When rock-salt TiC (Fm-3m) is calculated with PBEsol+DMFT, the maximum PM-phase persistent d-shell moment is 0.037 μB, the largest instantaneous d-electron local moment is 1.484 μB and the quasiparticle mass enhancement is 1.037.
When cubic TiS2 (Fd-3m) (-2.4% uniaxial strain along [001], other dimensions held) is calculated with ωB97X, the calculated bandgap energy is 4.12 eV. As measured, unstrained TiS2 (C6, P-3m1) has an optical gap of 0.7 eV (298 K, Ti1+xS2, x near 0).
When CaBiSe2F (P4/nmm, no. 129) is calculated with SCAN+rVV10, the strong-absorption onset (α = 10 μm⁻¹) is 0.954 eV, the R(589 nm) is 50.48 %, the n(589 nm) is 2.412, the extinction coefficient κ (λ = 589 nm) is 2.800, the n(193 nm) is 1.527 and the extinction coefficient κ (λ = 193 nm) is 1.749.
When AgBiSiSe4 (P1, no. 1) is calculated with PET-OMAD-S (machine-learned potential), the speed of sound (shear waves, polycrystal) is 1.262 km s⁻¹ and the Debye temperature (elastic) is 141.0 K.
When Cu2Ag (I4/mmm, no. 139) is calculated with GGA-PBEsol, the mean atomic volume is 13.3 Å^3/atom.
We ran PET-OMat-S (machine-learned potential) on SrPdGa (P-62m, no. 189) and found that its lowest zone-center optical phonon frequency (negative if imaginary) is 37.96 cm⁻¹.
When SC16 GaAs (+2.4% (001) biaxial strain, out-of-plane dimension fixed) is calculated with r2SCAN+D3(BJ)-ATM, the calculated bandgap energy is 0.00 eV. When unstrained GaAs (phase not stated) is measured, the band gap is 1.4 eV (direct, absorption edge).
When Na2AlH5 (P4/mmm, no. 123) is calculated with r2SCAN+rVV10, the electron effective mass is 0.44 m₀.
We ran r2SCAN+SOC on RhInCu2 (Pmm2, no. 25) and found that its mean density of states in a window of roughly ±0.2 eV centred on EF is 0.427 states/eV per atom.
When Na3ScCl6 (R3, no. 146) (in the Na3LuCl6 lattice) is calculated with r²SCAN (remark: doubtful), the harmonic mean of the directional hole effective masses is 5.697 m₀.
We ran r2SCAN+D3(BJ) on C3H12GaN (R3m, no. 160) (at 2 GPa) and found that its mean atomic volume is 8.0 Å^3/atom. Experimentally, C3H12GaN (R3m) at ambient pressure has a volume of 9.78 Å³/atom (150 K, diffraction).
We ran PBEsol+SOC on Ba3MnSb2O6 (P-3m1, no. 164) (at 3 GPa) and found that its mean density of states in a window of roughly ±0.4 eV centred on EF is 0.198 states/eV per atom, its largest local magnetic moment (spin contribution) is 4.142 μB and its maximum on-site orbital magnetic moment (absolute value) is 0.005 μB.
We ran SevenNet-l3i5 (machine-learned potential) on Sc6O (P-31m, no. 162) and found that its elastic tensor component C44 is 40.22 GPa, its Poisson's ratio (Hill) is 0.363, its longitudinal wave speed cL in a polycrystal is 7.589 km s⁻¹, its speed of sound (shear waves, polycrystal) is 3.523 km s⁻¹ and its Debye temperature (elastic) is 433.2 K.
We ran GGA-PBEsol on ScGaAl2O6 (P-3m1, no. 164) and found that its harmonic mean of the directional hole effective masses is 0.864 m₀, its Hill shear modulus is 103.2 GPa, its isotropic Young's modulus in the Voigt–Reuss–Hill (VRH) scheme is 266.0 GPa, its elastic tensor component C11 is 339.0 GPa and its elastic tensor component C12 is 173.8 GPa.
We ran r²SCAN on Cu3Sn (P63/mmc, no. 194) (+2.4% (11-20) biaxial strain, out-of-plane dimension fixed) and found that its calculated bandgap energy is 0.00 eV. Experimentally, unstrained Cu3Sn (Cmcm) has a band gap of 0 eV (metallic, no gap).
When RuRh4Ni5 (P3m1, no. 156) is calculated with r²SCAN, the mean atomic volume is 12.4 Å^3/atom.